formula & space group & case & theory & remark & result & experimental value \\
\hline
Al₃Rh₂Ru & #123 & - & hybrid DFT (HSE06) & - & bulk modulus 220 GPa & - \\
Al₃Au₂In & #115 & - & MACE-MPA-0 (machine-learned potential) & - & energy of formation -0.33 eV/atom & - \\
AgLiZn₂ & #225 & - & N12 & - & density of states within about 0.2 eV of the Fermi level 0.260 states/eV per atom; mean Fermi velocity 12.42 10⁵ m/s & - \\
ZrTaSn & P4/nmm & - & optB88-vdW & - & calculated band gap 0.00 eV & - \\
GeLi₂N₂ & #139 & - & AM05 & - & energy of formation -0.17 eV/atom & - \\
YLuSbTe & C2/m & - & optB88-vdW & doubtful: it includes the strain energy of another functional's geometry & energy of formation -1.23 eV/atom & - \\
NO₂TiY & #24 & - & DD-r2SCANH+SOC & - & calculated band gap 2.67 eV & - \\
rock-salt YN & Fm-3m & +3% uniaxial strain along [001] & DFT (r2SCAN) & - & calculated smallest direct gap 0.959 eV & unstrained YN (Fm-3m): smallest direct gap 1.45 eV (powder, optical absorption edge) \\